RbTe [Pbam], keeping the CsTe lattice; revPBE0; theoretical E_g^dir: 2.414 eV
GePb4S4Se [R3m], keeping the Pb4SnS4Se lattice; DD-RSH-CAM+SOC; theoretical VBM–CBM gap: 0.60 eV
CaH6LuNa [P-6], (0001) in-plane biaxial strain of -1.5%; AK13; average electronic part of the relative permittivity: 3.400; n_avg (long-wavelength limit, mean over directions): 1.844; optical anisotropy Δn (n_e − n_o): 0.071
Zn2CdTe3 [Cmc21]; PBEsol; volume per atom: 29.8 Å3/atom
L12 Pt3Zr [Pm-3m]; LDA; volume per atom: 15.6 Å3/atom [measured: volume 15.88 Å³/atom (diffraction)]
O4SnTi [I-4m2], superlattice period 1 + 1; PET-OMAD-S (machine-learned potential); volume per atom: 12.7 Å3/atom
SrCo2Sn2 [I4/mmm]; HSE06; volume per atom: 20.7 Å3/atom
ordered CdS0.6Te0.4 [I-4m2]; HISS; theoretical VBM–CBM gap: 1.70 eV [measured: CdS0.6Te0.4 (alloy): optical gap 1.54 eV (film, direct allowed transition, Tauc plot)]